With DFT-LDA, we obtain for silver (Ag) (uniaxially strained by +3.6% along [110]) a volume of 16.2 Å³ per atom. In experiments on unstrained Ag (Fm-3m), the volume is 16.87 Å³/atom (diffraction).

With PET-MAD-S 1.6 (machine-learned potential), we obtain for In3GaSb2As2 (Pmm2) a volume of 30.1 Å³ per atom.

With PBE+SOC, we obtain for A-type yttrium oxide (#164) (under 2.5 GPa pressure) a hole mass (harmonic mean over directions) of 0.900 m_e.

With DFT (PBEsol), we obtain for Ag3NbS4 (P-43m) a lowest optical phonon at the zone centre (negative if imaginary) of 50.18 cm⁻¹.

Calculations on Hf4S7Se (R3m) with HSEsol yield a theoretical smallest direct gap of 1.213 eV.

With DFT (PBE), we obtain for tetragonal BaNi2As2 (uniaxially strained by +1.2% along [110]) a density of states within about 0.2 eV of the Fermi level of 0.739 states/eV per atom.

Calculations on titanium orthosilicate (TiSiO4) (#186) with revPBE yield a theoretical band gap of 4.14 eV.

With PBE+D3(BJ), we obtain for lithium tetraiodoaluminate (LiAlI4) (#115) an energy of formation of -0.89 eV per atom.

Calculations on WVN2 (#123) with DFT (PBEsol) (remark: doubtful) yield a spin polarisation near the Fermi level of 15.97 % and a largest spin moment on one atom of 0.647 μB.

With MACE-MPA-0 (machine-learned potential), we obtain for Mg5ZnO6 (#65) a shear modulus (Hill average) of 104.0 GPa, a Young's modulus (Hill average) of 254.3 GPa, a Poisson's ratio (Hill average) of 0.223, a longitudinal speed of sound in a polycrystal of 8.513 km/s, a transverse speed of sound in a polycrystal of 5.085 km/s and an elastic Debye temperature of 784.7 K.

Calculations on InGaAlAs3 (#156) with DFT (PBE) yield a volume of 26.1 Å³ per atom.

Calculations on C15 CaAl2 (Fd-3m) with MACE-MPA-0 (machine-learned potential) yield an energy of formation of -0.34 eV per atom. Experiment gives it a formation enthalpy of -100 kJ/mol.

With PBE0, we obtain for In3B4N7 (Cm) (at 2 GPa) a theoretical smallest direct gap of 4.256 eV.

With DFT (PBEsol), we obtain for In3GaO6 (R3) (-3% biaxial strain in the (0001) plane, other dimensions held) a theoretical band gap of 1.76 eV.

With rev-vdW-DF2, we obtain for PdNi5Sn2 (Pmm2) (+2.25% shear strain between [100] and [010]) a density of states within about 0.2 eV of the Fermi level of 0.671 states/eV per atom, an energy relative to the unstrained cell of 1.334 meV/atom and a shear stress of 1.396 GPa.

Calculations on InGa3P2As2 (Pmm2) (-0.5% biaxial strain in the (001) plane) with DFT (PBEsol) yield a hole mass (harmonic mean over directions) of 0.112 m_e, an energy relative to the unstrained cell of 0.454 meV/atom and a mean in-plane stress, positive in tension of -0.571 GPa.